Within HSE06, NaLaNiCuAs2 (P-6m2) ((0001) biaxial strain, ε∥ = +1.6%, ε⊥ = 0) is found to have a calculated E_gap of 0.00 eV. Within HSE06, V12Cu3Ni intermetallic (I4/mmm) (constrained to the Ti12Cu3Ni lattice) is found to have a calculated E_gap of 0.00 eV. Within HISS, Ca5PdAg4 intermetallic (P4/mmm) is found to have a calculated E_gap of 0.00 eV. In4NP2As (P3m1) was studied in sX-LDA, where its calculated E_gap equals 0.00 eV. gamma-Ti3O5 (C2/c) (-3.6% uniaxial strain along [100], other dimensions held) was studied in PBEsol+DMFT, where its calculated E_gap equals 0.00 eV. As measured, unstrained Ti3O5 (C2/m) has a band gap of 0.14 eV. Within PBEsol, Hf3TiN2 (Amm2) (+0.5% biaxial strain in the (001) plane) is found to have a calculated E_gap of 0.00 eV. ZnAl4Sb4Te (R3m) was studied in r2SCANh, where its calculated E_gap equals 1.91 eV. Within r2SCAN, the titanium platinum germanide TiPtGe (P4/nmm) ((001) biaxial strain, ε∥ = +2.25%, ε⊥ = 0) is found to have a calculated E_gap of 0.00 eV. Within HSE06, Mo2Al3 (I4/mmm) (+1.2% biaxial strain in the (001) plane) is found to have a calculated E_gap of 0.00 eV. Within LDA, BiSBr (P3m1) is found to have a calculated E_gap of 1.51 eV. Experimentally, BiSBr (SbSI type, Pnma) has a band gap of 1.88 eV. Within GAM, In3Ga4Sb3As4 (R3m) is found to have a calculated E_gap of 0.00 eV. Within HSE06, Ti4W5 (P-3m1) (+2% biaxial strain in the (10-10) plane) is found to have a calculated E_gap of 0.00 eV. Within PBEsol, the magnesium scandium vanadium oxide Mg2ScVO6 (R3) is found to have a calculated E_gap of 2.36 eV. Y2SSe2 (C2/m) was studied in GW (G0W0@r2SCAN), where its calculated E_gap equals 2.61 eV. Rb2Pt3S4 (Fmmm) was studied in GW (G0W0@PBE), where its calculated E_gap equals 2.36 eV. Within HSE06, LaPdPtGe2 (F222) (F222 order) is found to have a calculated E_gap of 0.00 eV. CsScSe2 (C2/c) was studied in WC, where its calculated E_gap equals 1.95 eV. C30H18 (P2_1/c) (at a pressure of 4 GPa) was studied in HSE06+D3, where its calculated E_gap equals 2.91 eV. SrSi2-type barium silicide (+2.4% equibiaxial strain in (001)) was studied in SG4, where its calculated E_gap equals 0.00 eV. In experiments on unstrained BaSi2 (Pnma), the band gap is 1.3 eV. Ni3PtPd3Al (C2/c) was studied in r2SCAN, where its calculated E_gap equals 0.00 eV. K2SnSeTe (P2_1/m) was studied in r2SCAN50, where its calculated E_gap equals 3.08 eV. RbYIn2I6 (R3) was studied in r2SCAN, where its calculated E_gap equals 2.72 eV. Within WC, K2SF2Cl4 (I4/mmm) is found to have a calculated E_gap of 2.07 eV. TiW7 intermetallic (P4/mmm) was studied in PBEsol, where its calculated E_gap equals 0.00 eV.